Computed values

- K$_{4}$SrU$_{3}$O$_{12}$ (#229): GGA-PBE atomic volume 16.9 Å3/atom; vs experiment: volume = 16.23 Å³/atom (diffraction)
- LaIr$_{3}$ (#166), spin-paired calculation: GGA-PBE calculated E$_{g}$ 0.00 eV; vs experiment: LaIr3 (R-3m): band gap = 0 eV (a metal, no gap)